DFT results

Crystal	Space group	experimental value	Method	Average volume per atom [Å^3/atom]
VRbF3	No. 186	VRbF3 (Pm-3m): volume = 14.63 Å³/atom (diffraction)	r²SCAN+U	16.7
Au2NpGe2	No. 139	-	DFT-r2SCAN	20.2
GaYCl	No. 164	-	r²SCAN+rVV10	23.9
KLi2P	Pmmn	-	DFT-HSE06	21.6
CrCoCs2O4	No. 82	-	r²SCAN+rVV10	17.5
CuMnO5S	No. 15	-	DFT-r2SCAN	11.5
PbCd2Se4	P-3m1	-	DFT-r2SCAN	30.9
Au2MnAl	Pmma	-	DFT-r2SCAN	16.3